Within DFT (PBE), RhGe (space group Pnma, No. 62) (remark: doubtful: it includes the strain energy of another functional's geometry) is found to have a heat of formation of -0.53 eV atom⁻¹. In the lab, RhGe (Pnma) shows a formation enthalpy of -113.8 kJ/mol (direct synthesis calorimetry).
The (100) face of ordered In₀.₈Ga₀.₂Sb (space group Imm2, No. 44) (4.6 Å film) was studied in WC, where its EA equals 3.59 eV.
The (101̄0) face of InCsI₂ (space group P3̄m1, No. 164) (17.9 Å film) was studied in HSE06@PBE, where its calculated minimum vertical band gap equals 3.222 eV.
Within PET-OMat-S (machine-learned potential), ZnSiPAs (space group R3m, No. 160) is found to have a B_0 of 66 GPa.
The (112̄0) face of 2H-SiC (4.6 Å film, hydrogen-capped) was studied in BLYP+D3 (remark: doubtful: it includes the strain energy of another functional's geometry), where its γ (relative to bulk and molecular H₂) equals -0.037 J/m2.
The (100) face of GeSe₂ (space group Fdd2, No. 43) (12.8 Å film) was studied in DFT (PBE), where its average nearest-neighbour interatomic distance equals 2.374 Å, its z_max − z_min of the slab's atomic positions equals 11.61 Å and its min. internuclear distance equals 2.284 Å.
Within DFT (PBE), Ti4TeS3 (space group P-6m2) is found to have a length of lattice vector a of 3.359 Å and a cell parameter along the c axis of 13.41 Å.
Within PBE+D3(BJ), vanadium substituting for tantalum in MoTaS₃Te (space group P3m1, No. 156) (1 in 4) is found to have a length of lattice vector a of 3.299 Å, a cell parameter along the c axis of 12.26 Å, a mean distance between the dopant and its 6 nearest neighbours of 2.404 Å and a relative change in volume per atom of -1.264 %.
N substituting for S (next to 2 Zn) in MgCd2ZnS2O2 (space group Amm2) (1 in 8) was studied in DFT (r2SCAN), where its net μ_spin per cell equals 1 μ_B and its maximum local spin moment equals 0.527 μ_B.
Within DFT (r2SCAN), an ultrathin sheet of WS₂ (space group P6₃/mmc, No. 194) (1 layer) is found to have an ionization potential of 5.90 eV. When WS2 (R3m) is measured, the ionisation energy is 5.74 eV (film, 1 layer).
An ultrathin sheet of HgCd₂Cl₆ was studied in DFT (LDA), where its calculated widest DOS gap near the Fermi level E_F equals 2.754 eV and its calculated E_LUMO − E_HOMO equals 2.754 eV.
PbSiS₃ (space group R3c, No. 161) was studied in DFT (PBEsol), where its average volume per atom equals 26.7 Å^3/atom.
Within PET-OMAD-S (machine-learned potential), an ultrathin sheet of In₆Te₅S is found to have a heat of formation of -0.30 eV atom⁻¹.
Within RPBE, the (111) face of diamond cubic Si (space group Fd3̄m, No. 227) (9.4 Å film, hydrogen-capped) (remark: doubtful: it includes the strain energy of another functional's geometry) is found to have a γ (relative to bulk and molecular H₂) of 0.095 J/m2.
Within WC, Sc5InN6 (space group C2/m) is found to have an electron effective mass m* of 0.27 m0.
Within DFT (r2SCAN), the (100) face of WHfO₄ (space group P1̄, No. 2) (15.0 Å film) is found to have a workfunction of 3.45 eV.